Computed values

According to LDA, AlCuRh2 [P4mm, No. 99] has a volume per atom of 13 Å^3/atom. According to PET-OMat-S (machine-learned potential), AuBiS2 [R-3m, No. 166] ((0001) plane strained biaxially by +1.5%, remaining dimensions unchanged) has a lowest zone-center optical phonon frequency (negative if imaginary) of 36.79 cm^-1. At the r²SCAN level, InGa5P3Sb3 [P3m1] (-1% biaxial strain in the (11-20) plane) shows a lowest zone-center optical phonon frequency (negative if imaginary) of 26.78 cm^-1. According to mBJ, AgCdCuS4Sn [I-4, No. 82] has a reciprocal of the direction-averaged inverse hole effective mass of 0.578 m0. According to PBEsol, In6NP3Sb2 [P3m1, No. 156] has a DOS near EF (about ±0.4 eV) of 0.118 states/eV per atom, a polycrystalline shear modulus in the Voigt-Reuss-Hill approximation of 23.12 GPa, an E_Hill of 61.29 GPa, an elastic modulus C11 of 88.39 GPa, an elastic modulus C12 of 43.10 GPa and an elastic modulus C13 of 37.81 GPa. At the r²SCAN level, Ba5SrS2Se4 [C2/m] shows a computed energy gap of 2.4 eV. At the TM level, hexagonal Sb2Te [P-3m1, No. 164] (+0.8% strain applied along the [1-100] axis) shows a DOS near EF (about ±0.2 eV) of 0.071 states/eV per atom. At the r²SCAN level, TaNbCu3In3 [P4mm] shows a formation enthalpy of 0.2 eV atom⁻¹. At the HSE06 level, C2Ge3Pb3 [R3m, No. 160] shows a formation enthalpy of 0.6 eV atom⁻¹. At the MS1 level, Al2Se4Zn [I-42m, No. 121] shows an energy difference ΔE with respect to the P-42m phase of -1.34 meV atom⁻¹. According to N12, Cd2Hg3Te5 [R3m, No. 160] has a volume per atom of 35 Å^3/atom. According to GW (G₀W₀@r²SCAN), LiCa2PSe [P4/mmm] has a computed energy gap of 2.6 eV. According to WC, C4Nb2TaV [P3m1, No. 156] has a computed energy gap of 0.0 eV. According to LDA, Bi4SeTe5 [R-3m] (+1.6% uniaxial strain along [1-100]) has a volume per atom of 32 Å^3/atom. At the RPA@r²SCAN level, AlAuSe2 [P-4m2, No. 115] shows a formation enthalpy of -0.4 eV atom⁻¹. At the HSE06 level, MgRh4Zn3Zr4 [I4mm, No. 107] (-0.8% strain applied along the [001] axis) shows a computed energy gap of 0.0 eV. According to LDA+U, Gd3ZrO [P-4m2] (-1.5% uniaxial strain along [001]) has a net magnetization of 0.0 Bohr magnetons per atom. According to PBEsol, BaFe2O6Sr [Fm-3m, No. 225] has a DOS near EF (about ±0.4 eV) of 0.244 states/eV per atom, a spin polarization near EF of -27.95 %, a polycrystalline shear modulus in the Voigt-Reuss-Hill approximation of 101.7 GPa, an E_Hill of 252.8 GPa, an ω_max(Γ) of the simulation cell of 516.3 cm^-1 and a largest local spin magnetic moment μ_spin of 2.743 μ_B. At the r²SCAN+rVV10 level, Ba2O6TaTi [Fm-3m, No. 225] shows a volume per atom of 13 Å^3/atom. At the PET-OMat-S (machine-learned potential) level, Al2HfIn2V2 [Imm2, No. 44] shows a formation enthalpy of 0.0 eV atom⁻¹. According to HSE06, Pt2Mo-type VNi2 [Immm] (+1.6% biaxial strain in the (010) plane) has a volume per atom of 11 Å^3/atom. Experiment gives unstrained VNi2 (Immm) a volume of 11.57 Å³/atom (diffraction). At the LDA level, B2 AlNi (+1% strain applied along the [110] axis) (remark: without LO-TO splitting) shows an ω_max(Γ) of 313 cm^-1. According to r²SCAN, CuLa3O6 [P2/m, No. 10] has a volume per atom of 15 Å^3/atom. At the r²SCAN level, CsO2PS [Immm, No. 71] (remark: doubtful: the cell and its end members may not have kept one structure) shows a mixing enthalpy with respect to Immm CsPS3 and Immm CsPO3 of 82.92 meV atom⁻¹.